Calculated properties

crystal  symmetry  system  experiment  method  remark  result
ordered Pb2CdTe0.5S0.5Se2  C2, No. 5  ε_biax = -0.8% in the (100) plane  -  HSE06 hybrid DFT  -  lattice constant a 7.517 Å; lattice constant b 12.69 Å; lattice constant c 7.394 Å; density 7.685 g/cm³; mean distance to the nearest neighbour 2.878 Å; shortest distance from Se to its first shell of neighbours 2.753 Å
Mo3VS7Te  P3m1, No. 156  lattice fixed to that of TaMo3S7Te  -  PBEsol+DMFT  -  largest lasting moment of a d shell in the paramagnet 0.535 μB; largest instantaneous moment of a d shell 1.836 μB; mass enhancement of the quasiparticles 1.484
Co8Ir  I4/mmm, No. 139  -  -  r2SCAN meta-GGA  -  density of states within about 0.2 eV of the Fermi level 0.778 states/eV per atom; spin polarisation near the Fermi level -67.34 %; largest spin moment on one atom 2.009 μB
SiS2  P42/nmc, No. 137  lattice fixed to that of GeS2  -  MACE-MPA-0+D3(BJ) (machine-learned potential)  -  elastic constant C33 11.07 GPa; Poisson's ratio (Hill average) 0.188
Al3Co2Ta  P4/mmm, No. 123  -  -  MS0  -  density of states within about 0.2 eV of the Fermi level 0.451 states/eV per atom
ordered Rb0.5K0.5BaP  P-4m2, No. 115  -  -  PET-OMat-S (machine-learned potential)  -  energy of formation -0.6 eV per atom
MgV2S4  Pnnm  -  -  HSE06 hybrid DFT  -  theoretical smallest direct gap 1.123 eV
MnIn12  Im-3  -  -  DFT-LDA  -  net moment 0.3 μB per atom
TiTaO4  C2/m  -  -  CHGNet 0.3.0 (machine-learned potential)  without LO-TO splitting  top optical phonon 667 cm⁻¹
RuPu  Pm-3m, No. 221  +2.4% [110] uniaxial strain  unstrained RuPu (Pm-3m): volume = 19.03 Å³/atom (diffraction)  AM05  doubtful  volume 18 Å³ per atom
SbGaS3  R3m  -  -  PET-OMAD-S+D3(BJ) (machine-learned potential)  -  shear modulus (Hill average) 15.56 GPa; Young's modulus (Hill average) 42.80 GPa; elastic constant C11 95.40 GPa; elastic constant C12 59.04 GPa; elastic constant C13 32.62 GPa; elastic constant C33 84.02 GPa
AgBa2B2O6  C2/m, No. 12  -  -  r2SCAN meta-GGA  -  theoretical band gap 0.0 eV